Simulation summary

Q: What does DFT (r2SCAN) give for Hf₂IrIn (P4/mmm)?
A: The mean Bader charge (Hf) is 1.32 e, the mean Bader charge (Ir) is -1.81 e and the mean Bader charge (In) is -0.82 e.

Q: What does DFT (r2SCAN) give for ZrIrSi (P-62m)?
A: The mean Bader basin volume (Zr) is 13.0 Å³, the mean Bader basin volume (Ir) is 20.9 Å³ and the mean Bader basin volume (Si) is 14.0 Å³.

Q: What does DFT (r2SCAN) give for CeNbO₄Cl (C2/m)?
A: The distance to the next valence band is 0.14 eV.

In experiments on C12H4F4I2N2 (P-1), the volume is 14.49 Å³/atom (150 K, diffraction).
Q: What does r2SCAN+rVV10 give for C12H4F4I2N2 (P-1)?
A: The volume is 13.7 Å³ per atom.

Q: What does r2SCAN+rVV10 give for C₂₀H₂₂F₄I₂N₄O₂ (P1̄)?
A: The electron density of states mass is 3.2 m_e, the effective density of conduction states at 300 K is 1.4e+20 per cm³, the distance to the next conduction band is 0.01 eV, the hole mass is 7.8 m_e, the hole density of states mass is 5.4 m_e and the effective density of valence states at 300 K is 3.2e+20 per cm³.

Q: What does DFT (r2SCAN) give for TiCuAu₄ (Pmmm)?
A: The mean Bader charge (Ti) is 1.53 e, the mean Bader charge (Cu) is 0.40 e and the mean Bader charge (Au) is -0.48 e.

Q: What does DFT (r2SCAN) give for KBrF4 (I4/mcm)?
A: The electron mass (in the ab plane) is 1.5 m_e and the electron mass (along c) is 1.5 m_e.

Task: estimate the DFT (r2SCAN) result for YRh₅SnP₂ (P4/mmm).
Answer: interband ε2 (3 eV) 13 and interband ε2 (5 eV) 7.6

Task: estimate the DFT (r2SCAN) result for Ba₂Ca₃Al₅Sn (P6̄m2).
Answer: interband ε2 (3 eV) 12 and interband ε2 (5 eV) 4.9

Q: What does DFT (r2SCAN) give for Sc₆Mg₅Sn (Cmmm)?
A: The volume is 22.8 Å³ per atom.

Task: estimate the hybrid DFT (HSE06) result for Li2IrF6 (P42/mnm).
Answer: sizes of the largest moments within atomic spheres (Ir) 0.54 μB

Task: estimate the DFT (r2SCAN) result for La₂Ir₃AgAs₄ (P4̄m2).
Answer: plasma frequency 3.59 eV, rms Fermi velocity 4.48 ×10⁵ m/s, resistivity times mean free path 19.4 ×10⁻¹⁶ Ω m², lowest plasma frequency 2.74 eV, highest plasma frequency 3.94 eV and resistivity times mean free path along best axis 15.8 ×10⁻¹⁶ Ω m²

Q: What does DFT (r2SCAN) give for sodium perruthenate (I4₁/a)?
A: The mean spins with what they induce (Ru) is 0.81 μB.

Task: estimate the hybrid DFT (HSE06) result for Na2TiTe3O12 (C2/m).
Answer: calculated band gap 3.26 eV

Task: estimate the r2SCAN+rVV10 result for Ba2AgAl (R3m).
Answer: log moment slope with log volume -3.09 and hydrostatic bulk modulus 11.6 GPa

Q: What does DFT (r2SCAN) give for Ca₅Ga₃ (I4/mcm)?
A: The calculated band gap is 0.00 eV.